First-principles data

[r2SCAN, corrected for spin-orbit coupling] NbPt3 (P21/m): energy of formation = -0.7 eV per atom
[HSE06, corrected for spin-orbit coupling] AlI3 (P21/c): theoretical band gap = 4.2 eV
[PBE+D3] cyanospinel potassium tetracyanomercurate: lattice constant a = 12.836 Å [measured: a = 12.79 Å (H1_1 (spinel type), diffraction)]
[RPBE] pyrite-type manganese diselenide: spin moment of Mn = 4.19 μB [measured: ordered moment = 5 μB (cubic, for Mn, 4.2 K)]
[rev-vdW-DF2] rhombohedral LuFe2O4 (R-3m): lattice constant a = 3.409 Å, lattice constant c = 25.155 Å [measured: a = 3.44, c = 25.3 Å (rhombohedral layered, 300 K, hexagonal setting, diffraction)]
[DFT-LDA] trigonal EuCd2P2 (P-3m1): spin moment of Eu = 6.71 μB
[r2SCAN-L] chalcopyrite cadmium germanium arsenide (I-42d): volume = 26 Å³ per atom
[RPBE] orthorhombic ZnSb (Pbca): lattice constant a = 6.363 Å, lattice constant b = 7.918 Å, lattice constant c = 8.324 Å [measured: a = 6.205, b = 7.746, c = 8.103 Å (orthorhombic ZnSb, 300 K, powder XRD, on the paper's own axes)]
[B3LYP] trigonal selenium (remark: it relaxed far from the starting structure): static permittivity = 4 [measured: static permittivity = 8.5 (hexagonal (grey, metallic), at 3.3 cm wavelength)]
[DFT (r2SCAN)] 211 MAX phase Nb2AlC: isotropic shear modulus = 120 GPa, isotropic Young's modulus = 296 GPa, isotropic Poisson's ratio = 0.234, elastic constant C11 = 327 GPa, elastic constant C12 = 106 GPa, elastic constant C13 = 123 GPa [measured: shear modulus = 117 GPa (polycrystal, ultrasonic speeds of sound), Young's modulus = 286 GPa (polycrystal, ultrasonic speeds of sound), Poisson's ratio = 0.21 (polycrystal, ultrasonic speeds of sound)]
[hybrid DFT (HSE06)] CsCl-type TlBr (Pm-3m) (remark: too near zero to be told from an imaginary frequency): TO phonon at Γ = 19.7 cm⁻¹ [measured: zone-centre TO phonon = 43 cm⁻¹ (infrared reflectivity oscillator fit)]
[rev-vdW-DF2] rock salt rubidium iodide: theoretical least direct gap = 3.72 eV [measured: band gap = 6.1 eV (rocksalt)]
[r2SCAN+D3] CsCl-type cesium bromide: electronic permittivity = 2.91 [measured: electronic permittivity = 2.87]
[DFT (r2SCAN)] hexagonal close-packed rhenium: bulk modulus = 388 GPa [measured: bulk modulus = 372 GPa (298 K, isothermal)]
[TASK] tetragonal BaCuSF (barium copper sulfur fluoride) (P4/nmm), using the r²SCAN-relaxed structure: theoretical band gap = 2.5 eV [measured: band gap = 3.2 eV (298 K, bulk sample, undoped)]
[DFT (PBE)] SiI4 (Pa-3): lattice constant a = 13.120 Å [measured: a = 11.99 Å (cubic, X-ray diffraction)]
[vdW-DF-cx] sulvanite (Cu3VS4) (remark: without LO-TO splitting): top optical phonon = 441 cm⁻¹
[HISS] Ba2GdInTe5 (Cmc21), on the r2SCAN+rVV10 structure: theoretical band gap = 1.6 eV
[PBE+U] zircon terbium vanadate: energy of formation = -3.2 eV per atom
[LAK] cubic barium titanate: energy of formation = -3.4 eV per atom [measured: BaTiO3 (P4mm): formation enthalpy = -394.8 kcal/mol]
[hybrid DFT (HSE06)] cubic BaB6 (barium hexaboride) (Pm-3m): lattice constant a = 4.255 Å [measured: a = 4.268 Å (cubic hexaboride)]
[PBE+U] inverse spinel nickel ferrite (Imma): spin moment of Ni = 1.67 μB, spin moment of Fe = 3.86 μB [measured: NiFe2O4 (inverse spinel, Fd-3m): ordered moment = 2.22 μB (for Ni, neutron diffraction), ordered moment = 4.86 μB (for Fe, tetrahedral A site, neutron diffraction)]
[DFT (PBEsol)] LiGaO2 (Pna21): bulk modulus = 90 GPa
[vdW-DF2] trigonal Cs3Bi2I6Cl3 (P-3m1): volume = 46 Å³ per atom